Calculated properties

At the DFT-PBEsol level, ordered Sn₀.₂₅Ge₀.₇₅Te (R3m) shows a mass per unit volume of 6.353 g cm⁻³, an avg. NN distance rNN of 2.862 Å, an a of 8.477 Å, a c of 10.67 Å, an average distance between Ge and its 6 nearest neighbours of 3.034 Å and an average distance between Sn and its 6 nearest neighbours of 3.029 Å.
According to DFT-PBEsol, Ga2AlAsSb2 (P3m1) has an electronic density of states near the Fermi level (within about 0.2 eV) of 0.038 states/eV per atom, a GH of 31.72 GPa, a VRH-averaged elastic modulus E of 80.06 GPa, a C11 of 101.8 GPa, a C12 of 34.50 GPa and a C13 of 29.49 GPa.
In the lab, Mn3Ge (P63/mmc) shows a = 5.347 Å (D0_19, composition Mn3.4Ge). At the DFT-r2SCAN level, D019 Mn₃Ge shows an a of 5.452 Å, a c of 4.384 Å, a mass per unit volume of 6.989 g cm⁻³, an avg. NN distance rNN of 2.687 Å, a shortest Mn nearest-neighbour distance of 2.687 Å and a distance from Mn to its farthest first-shell neighbor of 2.760 Å.
According to BEEF-vdW, Sn₂PbSi (P3m1) has a cell volume per atom of 34.6 Å³/atom.
According to rigid-ion Morse (force field), BaCu₂O₂ (I4₁/amd) (+4.5% shear deformation between [100] and [001]) has a lowest Γ-point phonon frequency excluding acoustic modes (imaginary reported as negative) of -40.65 cm⁻¹.
At the BEEF-vdW level, TaIrAuNi (I4̄m2) shows an electronic density of states near the Fermi level (within about 0.2 eV) of 0.466 states/eV per atom and an average Fermi velocity of 4.278 10⁵ m/s.
According to r2SCAN-L, RuPdGe₂ (P4/mmm) has an electronic density of states near the Fermi level (within about 0.2 eV) of 0.497 states/eV per atom and an average Fermi velocity of 4.796 10⁵ m/s.
According to r2SCAN+D3(BJ)-ATM, calcium tin oxide (Cmcm) (+2% uniaxial deformation along [100]) has a lowest Γ-point phonon frequency excluding acoustic modes (imaginary reported as negative) of 88.51 cm⁻¹, an ε∞ (isotropic average) of 3.955 and a directionally averaged long-wavelength refractive index of 1.989.
At the DFT-HSE06 level, CaYIr₂ (P4/mmm) (remark: doubtful) shows an average Fermi velocity of 6.914 10⁵ m/s.
At the r2SCAN+D3(BJ) level, Li₂ZnBr₂Cl₂ (Cmm2) shows an εs of 4.8.
Measurements on unstrained CdO (Fm-3m) find a band gap of 0.8 eV. At the DFT-HSE06 level, monteponite (cadmium(II) oxide) ((110) biaxial strain, ε = -2.25%) shows a computed electronic band gap of 0.86 eV.
At the RPA@r2SCAN level, dizinc stannate (Cmmm) shows a formation energy of -1.77 eV/atom.